Calculated properties

[r²SCAN] K2TaBiO6 (No. 225), on the lattice of K2TaNbO6: average ε∞ = 4.708, n∞ (orientational average) = 2.170, extraordinary minus ordinary refractive index = 0.000
[PBE] cubic BAs: average ε∞ = 9.868
[r²SCAN] Tl3AsSe3 (R3m), +2% biaxial strain in the (10-10) plane (remark: doubtful): average ε∞ = 9.314, n∞ (orientational average) = 3.052 [observed: unstrained Tl3AsSe3 (R3m): refractive index = 3.15 (single crystal, at 3390 nm, light polarised perpendicular to [100])]
[PBEsol+D3(BJ)] ordered Mg0.5Zn0.5O (No. 26): average ε∞ = 3.718, n∞ (orientational average) = 1.928
[PBEsol] ZnTe (No. 186) (remark: doubtful): average ε∞ = 9.010, n∞ (orientational average) = 3.002 [observed: ZnTe (sphalerite, F-43m): electronic permittivity = 7.28; ZnTe (zincblende, F-43m): refractive index = 3.06 (single crystal, at 589 nm, 298 K)]
[PBE+D3(BJ)] LuOBiS2 (P4/nmm) (remark: doubtful): average ε∞ = 14.30, n∞ (orientational average) = 3.781
[PBE] 4H-SiC, -3% uniaxial strain along [0001], other dimensions held: average ε∞ = 7.018 [observed: unstrained SiC (4-layer polytype, P63mc): electronic permittivity = 6.78 (along c, fit to measured refractive indices)]
[PBEsol] TiSnO4 (No. 65): average ε∞ = 5.802, n∞ (orientational average) = 2.409
[PBE] chlorargyrite (AgCl), started as rocksalt: average ε∞ = 4.947, n∞ (orientational average) = 2.224, extraordinary minus ordinary refractive index = 0.000 [observed: electronic permittivity = 4 (table mostly at 300 K), refractive index = 2]
[r²SCAN] perovskite BaZrS3 (Pnma), +3% biaxial strain in the (100) plane (remark: doubtful): average ε∞ = 6.617, n∞ (orientational average) = 2.572
[PBE] rock salt KBr (No. 225): average ε∞ = 2.506, n∞ (orientational average) = 1.583, extraordinary minus ordinary refractive index = 0.000 [observed: electronic permittivity = 2.33 (NaCl structure, square of refractive index), refractive index = 1.52 (at 10000 nm)]
[PBEsol] HfSi2O6 (No. 5): average ε∞ = 2.660, n∞ (orientational average) = 1.631
[LDA] SiSSe (P3m1): average ε∞ = 8.991, n∞ (orientational average) = 2.999
[PBEsol] ordered In0.5Al0.5N (No. 156), -0.75% uniaxial strain along [0001] (remark: doubtful): average ε∞ = 6.328
[PBEsol] MgCd3S2Se2 (P3m1) (remark: doubtful): average ε∞ = 6.202, n∞ (orientational average) = 2.490
[PBE] ZnSnO3 (R3c), +1% biaxial strain in the (0001) plane (remark: doubtful): average ε∞ = 5.160, n∞ (orientational average) = 2.272
[LDA] BSb (No. 216): average ε∞ = 10.95, n∞ (orientational average) = 3.309, extraordinary minus ordinary refractive index = 0.000
[LDA] BiTeCl (No. 186) (remark: doubtful): average ε∞ = 9.955, n∞ (orientational average) = 3.155
[PBEsol] wurtzite ZnSe (No. 186) (remark: doubtful): average ε∞ = 7.288, n∞ (orientational average) = 2.700 [observed: ZnSe (F-43m): electronic permittivity = 5.9, refractive index = 2.61 (at 600 nm)]
[PBEsol] CdSe (No. 216), on the lattice of CdS (remark: doubtful): average ε∞ = 8.102, n∞ (orientational average) = 2.846 [observed: unstrained CdSe (P63mc): refractive index = 2.5 (single crystal, at 10000 nm); unstrained CdSe (wurtzite, P63mc): electronic permittivity = 6.1 (averaged)]
[PBEsol] ordered In0.5Al0.5P (No. 115), +2% biaxial strain in the (001) plane, other dimensions held (remark: doubtful): average ε∞ = 9.902, n∞ (orientational average) = 3.147 [observed: In0.5Al0.5P (alloy, F-43m): refractive index = 2.9251 (film, at 1735.21 nm, spectroscopic ellipsometry at 1.735 µm)]
[r2SCAN+D4] CdGaAlSe4 (No. 82): average ε∞ = 5.973, n∞ (orientational average) = 2.444, extraordinary minus ordinary refractive index = 0.005
[PBEsol+D3(BJ)] matlockite-type SrFBr (P4/nmm): average ε∞ = 3.226, n∞ (orientational average) = 1.796, extraordinary minus ordinary refractive index = -0.042 [observed: refractive index = 1.711 (powder, at 589 nm, along c, grain immersion in white light)]
[PBEsol] fluorite-type PbF2: average ε∞ = 3.340, n∞ (orientational average) = 1.828, extraordinary minus ordinary refractive index = 0.000 [observed: electronic permittivity = 2.9 (fluorite, approximate value), refractive index = 1.7545 (β, at 706.52 nm, 291.65 K)]
[r²SCAN] ordered Sc0.5In0.5N (No. 166), -2.25% uniaxial strain along [0001], other dimensions held: average ε∞ = 7.993
[PBE] YInN2 (No. 156), on the lattice of ScInN2 (remark: doubtful): average ε∞ = 7.098, n∞ (orientational average) = 2.664
[r²SCAN] AlSb (No. 216), -1.5% uniaxial strain along [001]: average ε∞ = 10.12 [observed: unstrained AlSb (F-43m): electronic permittivity = 10.2 (optical dielectric constant)]
[LDA] BeF2 (P6222): average ε∞ = 1.770, n∞ (orientational average) = 1.330, extraordinary minus ordinary refractive index = 0.002 [observed: BeF2 (amorphous): refractive index = 1.3 (at 1-1.5 um wavelength)]
[PBE] rock salt KH: average ε∞ = 2.734, n∞ (orientational average) = 1.653, extraordinary minus ordinary refractive index = 0.000 [observed: refractive index = 1.453 (cubic, at 589 nm)]
[PBEsol] CuAlTi2O6 (No. 146) (remark: doubtful): average ε∞ = 9.275, n∞ (orientational average) = 3.046
[PBE+D3(BJ)] CsCl-type CsI (Pm-3m): average ε∞ = 3.198, n∞ (orientational average) = 1.788, extraordinary minus ordinary refractive index = 0.000 [observed: electronic permittivity = 3.09 (298 K), refractive index = 1.788 (Tl-activated)]
[PBEsol] Mg4GeBr4 (No. 215) (remark: doubtful): average ε∞ = 8.145, n∞ (orientational average) = 2.854